* Ba3Er4O9 in R3, gap: HSE06, wavelength: 589, thickness: 500: PBE with independent particles and HSE06's gap, at 589 nm (remark: 4f levels left out) n at 589 nm (for ħω < direct E_g) 2.01, refractive-index anisotropy Δn at 589 nm (when below the direct energy gap) 0.025
* potassium ferrite in P6_322, hexagonal: r²SCAN+U average volume per atom 16 A^3/atom [experiment: KFeO2 (Pbca): volume 15.55 Å³/atom (diffraction)]
* Na2PdO2 in Immm, orthorhombic: r²SCAN+rVV10 average volume per atom 13 A^3/atom
* Cs3Mo2Cl9 in R3m, rhombohedral: r²SCAN+U crystal density 3.48 g/cm3
* LiBeN in I4/mcm, tetragonal: r²SCAN average volume per atom 11 A^3/atom [experiment: LiBeN (P21/c): volume 8.58 Å³/atom (diffraction)]
* VFe3Si2 in P-3m1: r²SCAN crystal density 7.05 g/cm3, energy above the lowest-energy combination of other phases 12 meV/atom, atomization energy per atom 4.99 eV atom⁻¹, density of states at the Fermi energy 0.35 per eV per atom
* LiCr2F6 in P4_2nm, tetragonal: r²SCAN+U total magnetic moment per atom 0.0 μB/atom
* Ba2ZrS4 in I4/mmm, tetragonal: GGA-PBE average volume per atom 28 A^3/atom
* Sr2PbFeO6 in P2_1/c, monoclinic: r²SCAN+rVV10 ΔE_f -2.1 eV atom⁻¹
* TaVN in P3m1: r²SCAN modulus of rigidity 134 GPa, modulus of elasticity in tension 343 GPa
* RbGaGe2S6 in P1, triclinic: r²SCAN+rVV10 crystal density 3.42 g/cm3, energy above the lowest-energy combination of other phases -25 meV/atom, atomization energy per atom 3.84 eV atom⁻¹
* ordered Hg0.5Cd0.5O in Cm, monoclinic: HSE theoretical VBM–CBM gap 1.7 eV
* 1T-NbTe2 in P-3m1: r²SCAN+D4 average volume per atom 27 A^3/atom [experiment: NbTe2 (C2/m): volume 26.20 Å³/atom (diffraction)]
* Mn2FeSe4 in I-42m: r²SCAN largest local moment 3.93 Bohr magnetons, saturation magnetization 0.27 T, absolute spin polarisation at the Fermi level 100 %, E(lowest non-FM order) − E(FM) -221 meV per magnetic atom
* Cs2SiP2 in Ibam, orthorhombic: HSE theoretical VBM–CBM gap 2.0 eV
* CsMoF4 in P-62m, hexagonal: r²SCAN ΔE_f -2.8 eV atom⁻¹